## MgMn3STe3 [C2]
PBEsol results
calculated band gap: 0.90 eV

## rhombohedral TaV$_2$C$_2$ [R$\bar{3}$m]
optB88-vdW results
calculated band gap: 0.00 eV

## trigonal InAlSb$_2$ [P3m1], +3% biaxial strain in the (11-20) plane
WC results
calculated band gap: 0.00 eV

## IBr [P21/c], at 4 GPa
HSE06+D3(BJ) results
calculated band gap: 2.33 eV

## tetragonal CaYNO [P4/mmm]
PBEsol results
calculated band gap: 0.62 eV

## hexagonal Hf$_2$GeN [P6$_3$/mmc]
TM results
calculated band gap: 0.00 eV

## trigonal CdS [P3$_2$21]
LDA results
calculated band gap: 0.74 eV
measured: CdS (phase not stated): band gap 2.42 eV (direct, bulk)

## orthorhombic Y$_2$Ir$_2$Cu [Immm]
HSEsol results
calculated band gap: 0.00 eV

## GaAl2N3 [Immm], +0.75% biaxial strain in the (010) plane
HSE06 results
calculated band gap: 4.09 eV
measured: GaAl2N3 (alloy, P63mc): band gap 4.87 eV (film, optical transmittance and reflectance)

## β-BaZn$_2$P$_2$
r2SCAN results
remark: doubtful: the gap is so narrow that the bands may be crossed or inverted
calculated band gap: 0.14 eV

## monoclinic Mg$_2$Si$_2$P$_3$As [C2]
QSGW results
calculated band gap: 2.17 eV

## La2AlSi2 [Immm]
HSE06 results
calculated band gap: 0.00 eV

## tetragonal Sc$_2$NiGa [P4/mmm]
PBEsol+SOC results
calculated band gap: 0.00 eV

## monoclinic Y$_4$S$_2$TeSeH$_4$ [C2/m], on the lattice of La4S2TeSeH4
DD-r²SCANH results
calculated band gap: 2.87 eV

## trigonal In$_3$GaB$_2$P$_6$ [P3m1], on the lattice of In3GaB2As6
PBEsol results
calculated band gap: 0.00 eV

## TiSn3Se8 [P2/m]
LDA (VWN) results
calculated band gap: 0.00 eV